We ran Stillinger-Weber (force field) on 10H-ZnS (P63mc) (-3% uniaxial strain along [11-20]) and found that its mean atomic volume is 19.6 Å³/atom. When unstrained ZnS (10-layer polytype, P63mc) is measured, the volume is 19.76 Å³/atom (diffraction).
When PbHgF3 (R3c) is calculated with GGA-PBE, the mean atomic volume is 18.6 Å³/atom.
We ran PET-MAD-S 1.6 (machine-learned potential) on Hf2Nb2VC5 (R3m) (at 4.5 GPa) and found that its mean atomic volume is 11.1 Å³/atom.
We ran MS2 on TiTaNbCo9 (P4mm) and found that its mean atomic volume is 11.4 Å³/atom.